Simulation summary

| formula | space group | system | method | remark | result | measured |
|---|---|---|---|---|---|---|
| orthorhombic Al1 Ca1 Si1 Zn2 | No. 44 | - | r²SCAN | - | average volume per atom 18.2 Å3/atom | - |
| monoclinic Ga1 In3 S3 Te1 | No. 6 | (001) plane strained biaxially by +1% | revM06 | - | calculated direct band gap 3.502 eV | - |
| orthorhombic Ge1 O4 Zn2 | No. 74 | - | GGA-PBEsol | - | average volume per atom 10.5 Å3/atom | Ge1 O4 Zn2 (R-3): volume 13.41 Å³/atom (diffraction) |
| MgScGe2 | P4/mmm | - | MS-B86bl | - | density of states within about 0.2 eV of the Fermi energy 0.452 states/eV per atom | - |
| AgZnGaS3 | Cm | - | PET-OMAD-S (machine-learned potential) | - | frequency of the lowest Γ-point optical mode (negative values denote imaginary frequencies) 48.93 cm^-1 | - |
| trigonal Al2 In1 N3 | No. 156 | (10-10) plane strained biaxially by +1.5% | r²SCAN | - | frequency of the lowest Γ-point optical mode (negative values denote imaginary frequencies) 62.62 cm^-1 | - |
| triclinic Ag2 Ga1 In1 Se3 Te1 | No. 1 | - | GW (G0W0 from HSE06) | - | calculated bandgap energy 1.26 eV | - |
| BeCd3TeSe3 | R3m | - | MS2 | - | calculated bandgap energy 1.30 eV | - |
| rhombohedral Al1 Ga3 In1 Sb5 | No. 160 | - | r²SCAN | - | frequency of the lowest Γ-point optical mode (negative values denote imaginary frequencies) 30.79 cm^-1 | - |
| monoclinic Ba3 S8 Sn2 Sr1 | No. 5 | - | GGA-PBEsol | - | orientationally averaged electronic relative permittivity εr,∞ 5.404; isotropically averaged refractive index n(λ → ∞) 2.325 | - |
| rhombohedral Al1 Pt3 Zr2 | No. 166 | - | HSE | - | calculated bandgap energy 0.00 eV | - |
| zinc-blende GaAs | F-43m | - | MN15-L | - | calculated bandgap energy 1.60 eV | band gap 1.4 eV (zincblende) |
| rhombohedral Ba4 S1 Se3 | No. 166 | - | r²SCAN | - | unit-cell parameter a 4.660 Å; lattice constant c 45.67 Å; ρ_calc 4.747 g/cc; average nearest-neighbour interatomic distance 3.287 Å | - |
| tetragonal Pt1 Rh4 Ti5 | No. 123 | - | GGA-PBEsol | without LO-TO splitting | ω_max(Γ) 292 cm^-1 | - |
| BeZn2S3 | Imm2 | - | BLYP+U | - | average volume per atom 19.1 Å3/atom | - |
| cubic O4 Rb3 V1 | No. 215 | - | vdW-DF | - | formation energy per atom -2.42 eV atom⁻¹ | - |
| rhombohedral Al4 Cu1 O8 Sc1 | No. 160 | - | DFT-LDA | - | calculated direct band gap 1.441 eV | - |
| orthorhombic Ge2 Hf1 | No. 63 | - | r2SCAN+SOC | - | density of states within about 0.2 eV of the Fermi energy 0.265 states/eV per atom | - |
| alpha-NaFeO2-type SrHfN2 | R-3m | +2% biaxial strain in the (0001) plane | HSE | - | calculated bandgap energy 1.08 eV | - |
| PtAg2Cu3 | P-6m2 | - | HSE | - | formation energy per atom 0.00 eV atom⁻¹ | - |
| Mo2IrRh | Cmmm | - | HSE | without LO-TO splitting | ω_max(Γ) 221 cm^-1 | - |
| tetragonal SrTiO3 | No. 140 | - | HSE | - | calculated bandgap energy 3.37 eV | band gap 3.22 eV (perovskite, single crystal, 8 K, photoluminescence) |
| HfSnO4 | I-4m2 | - | revTPSS | - | calculated bandgap energy 3.40 eV | - |
| tetragonal Au1 Nb1 | No. 123 | - | HSE | - | formation energy per atom -0.10 eV atom⁻¹ | - |